Simulation summary

At the PBE+D3(BJ) level, Hg2AsF (R3m) shows a density of states N(E) averaged over approximately E_F ± 0.2 eV of 0.226 states/eV per atom and a mean Fermi velocity ⟨v_F⟩ of 5.002 10⁵ m/s. According to vdW-DF, C3 N3 Nb4 Ta2 (P3m1) has a calculated electronic band gap of 0.00 eV. At the PBE level, Al1 Ga1 O3 (R3m) ((112̄0)-plane biaxial strain: -0.8%) shows a reciprocal of the direction-averaged inverse hole effective mass of 0.810 m0, an E_strain of 1.286 meV per atom and an average of the two in-plane principal stresses (tension taken as positive) of -2.622 GPa. At the SCAN level, MnPtS2 (P-3m1) (remark: not the ground state) shows a density of states N(E) averaged over approximately E_F ± 0.4 eV of 0.572 states/eV per atom and a maximum spin magnetic moment on a single atom of 3.950 Bohr magnetons. At the rev-vdW-DF2 level, GeSi5C5Sn (P3m1) (-2.4% biaxial strain in the (0001) plane) shows a density of states N(E) averaged over approximately E_F ± 0.4 eV of 0.146 states/eV per atom, an E_strain of 22.20 meV per atom and an average of the two in-plane principal stresses (tension taken as positive) of -11.86 GPa. According to vdW-DF-C09, Li1 O1 S1 Sb1 (R3m) has a mean atomic volume of 16.1 Å³/atom. According to PBEsol, Mn1 Ni2 Pt1 (Pmm2) ((001)-plane biaxial strain: -2%) has a maximum distance from Mn to its first-shell neighbors of 2.657 Å and a strain perpendicular to the (001) plane of 1.785 %. At the PBE level, Ge2 Pd2 Sr1 (I4/mmm) shows a calculated electronic band gap of 0.00 eV. In the lab, it shows a band gap of 0 eV (ThCr2Si2 type, a metal, no gap). According to PBE+D3(BJ), Al1 B7 N8 (Cm) has a mean atomic volume of 9.5 Å³/atom. According to PBE, rock-salt ScN (Fm-3m) (remark: without LO-TO splitting) has a top zone-centre optical mode of 286 1/cm. Measurements on ScN (Fm-3m) find a highest zone-centre phonon of 340.7 cm⁻¹ (film, spectroscopic ellipsometry). According to PBE+D3(BJ), ZrPtSe4 (P2/c) (-0.5% biaxial strain in the (100) plane) has a unit-cell parameter a of 5.952 Å, a b-axis length of 7.102 Å, a cell length c of 6.364 Å, a ρ_calc of 7.439 g/cc, a ⟨d_NN⟩ of 2.567 Å and a minimum first-shell coordination distance d_min of Pt of 2.525 Å. According to PBE, P17 V6 Y6 (Fmm2) has a maximum spin magnetic moment on a single atom of 1.690 Bohr magnetons. At the SevenNet-l3i5 (machine-learned potential) level, ordered Sn₀.₂₅Ge₀.₂₅Si₀.₅O₂ (P2/m) shows an enthalpy of formation of -2.03 eV per atom. According to PET-OMat-S (machine-learned potential), Fe1 Li1 Nb1 O4 (Imma) ([100] axis strained uniaxially by -1.2%) has a mean atomic volume of 12.0 Å³/atom. At the SevenNet-0 (machine-learned potential) level, Cu3 In3 Ti1 V1 (P4mm) (remark: doubtful: it relaxed to a cell whose proportions differ from the given one's by over 8%) shows an incompressibility of 94 GPa. According to LDA, T2-MgAl₂C₂ has a conduction-band effective mass of 0.37 m0. At the r²SCAN level, Cd2Mn2SeTe3 (P3m1) shows a density of states N(E) averaged over approximately E_F ± 0.2 eV of 0.056 states/eV per atom, a spin polarisation near the Fermi level of 92.28 % and a maximum spin magnetic moment on a single atom of 4.336 Bohr magnetons. At the r²SCAN level, S6 Se1 Zn7 (Imm2) ((001)-plane biaxial strain: -0.5%) shows a maximum distance from Zn to its first-shell neighbors of 2.435 Å and a strain perpendicular to the (001) plane of 0.580 %. At the PBEsol level, TiMo2Ni9 (R3m) (+0.5% uniaxial strain along [0001]) shows a mean transverse strain ε_trans of -0.121 %. According to MACE-MPA-0 (machine-learned potential), Ca1 O6 Pb1 Ru2 (P4/mmm) has a mean atomic volume of 12.5 Å³/atom. At the PBEsol level, ilmenite magnesium metastannate (remark: doubtful: it includes the strain energy of another functional's geometry) shows an enthalpy of formation of -1.94 eV per atom. According to PBE+D3, chalcopyrite CuInS2 (I-42d) (+1% biaxial strain in the (001) plane) has a calculated electronic band gap of 0.00 eV. Experiment gives unstrained CuInS2 (chalcopyrite, I-42d) a band gap of 1.5 eV. At the LDA level, Al1 Bi2 Fe1 O6 (R3) (remark: not the ground state) shows a conduction-band effective mass of 3.24 m0. At the r²SCAN level, VNbS4 (P21/c) shows a density of states N(E) averaged over approximately E_F ± 0.4 eV of 0.431 states/eV per atom, a spin polarisation near the Fermi level of 77.32 % and a maximum spin magnetic moment on a single atom of 1.602 Bohr magnetons.